DFT results

Within PET-OMat-S (machine-learned potential), wolframite-type nickel(II) molybdate (under an applied pressure of 20 GPa) is found to have an average volume per atom of 9.9 Å³ per atom.
Within DFT-r2SCAN, ordered In0.5Al0.5Sb in R3m (under biaxial strain of +2% in the (0001) plane) is found to have an average volume per atom of 33.2 Å³ per atom.
Within DFT-PBEsol, MoSnS4 in Pmma (remark: doubtful: the cell's symmetry or starting geometry may have kept it from a lower structure) is found to have an average volume per atom of 19.3 Å³ per atom.
face-centered cubic palladium (under biaxial strain of +0.75% in the (111) plane) was studied in AM05, where its average volume per atom equals 14.6 Å³ per atom. Experiment gives unstrained Pd (Fm-3m) a volume of 14.71 Å³/atom (diffraction).
Within DFT-HSE06, Ru2TiNiAl4 in P4mm is found to have an average volume per atom of 13.6 Å³ per atom.
Within DFT-HSE06, U3O8 (uranous-uranic oxide) in Cmmm (under biaxial strain of +0.75% in the (010) plane) is found to have an average volume per atom of 15.3 Å³ per atom. In experiments on unstrained U3O8 (C222), the volume is 15.08 Å³/atom (diffraction).
Within DFT-r2SCAN, CaZrSiGeO7 in P1 (-2.4% biaxial strain in the (001) plane) is found to have an average volume per atom of 12.6 Å³ per atom.
Al2Pd5Y in I4/mmm (under an applied pressure of 10 GPa) was studied in BEEF-vdW, where its average volume per atom equals 15.3 Å³ per atom.
Co3FeGe in Cmcm (under an applied pressure of 4 GPa) was studied in DFT-PBEsol, where its average volume per atom equals 10.9 Å³ per atom.
Within DFT-PBEsol, HgPbS2 in P4/mmm is found to have an average volume per atom of 22.9 Å³ per atom.
Ba3SrFe2Se9 in P3m1 (at 3 GPa) was studied in HSE12s (remark: not the ground state), where its average volume per atom equals 27.8 Å³ per atom.
SrLi2Se2 in P-3m1 was studied in DFT-r2SCAN, where its average volume per atom equals 23.4 Å³ per atom.
Al2CuRh4Cr in P4/mmm was studied in DFT-r2SCAN, where its average volume per atom equals 13.2 Å³ per atom.
CdTiO3 (cadmium metatitanate) in Pmc2_1 was studied in DFT (LDA), where its average volume per atom equals 10.7 Å³ per atom. When CdTiO3 (Pna21) is measured, the volume is 11.03 Å³/atom (diffraction).
Within r2SCAN+D3(BJ), C10H8N2 in P2_1/c is found to have an average volume per atom of 10.1 Å³ per atom. In the lab, it shows a volume of 10.67 Å³/atom (100 K, diffraction).
Al3Co2W3 in P-62m was studied in EAM (force field), where its average volume per atom equals 16.0 Å³ per atom.
PtAg2Sr2O2Se2 in I4/mmm was studied in DFT-r2SCAN, where its average volume per atom equals 19.2 Å³ per atom.
Within PET-OMat-S (machine-learned potential), Hg3S2Se in P-4m2 (P-4m2-type order, 22% pairs of dissimilar atoms) is found to have an average volume per atom of 28.2 Å³ per atom.
Within DFT (LDA), C2Cl4N3P in Cmcm (under an applied pressure of 0.5 GPa) is found to have an average volume per atom of 17.2 Å³ per atom.
Within r2SCAN+D3(BJ), Ti2AsPSe8 in C2/m (under biaxial strain of -1.2% in the (001) plane) is found to have an average volume per atom of 21.9 Å³ per atom.
W3Ta2N5 in Amm2 (under an applied pressure of 5 GPa) was studied in PET-OMat-S (machine-learned potential), where its average volume per atom equals 10.5 Å³ per atom.
Within PET-OMat-S+D3(BJ) (machine-learned potential), C6H6N4O2 in P-1 (under an applied pressure of 2 GPa) is found to have an average volume per atom of 8.3 Å³ per atom. In the lab, C6H6N4O2 (P-1) at ambient pressure shows a volume of 9.31 Å³/atom (153 K, diffraction).
CuV in P4/mmm was studied in PET-OMat-S (machine-learned potential), where its average volume per atom equals 12.6 Å³ per atom.
InScLa2O6 in P2_1/c (under an applied pressure of 9 GPa) was studied in DFT-PBEsol, where its average volume per atom equals 12.8 Å³ per atom.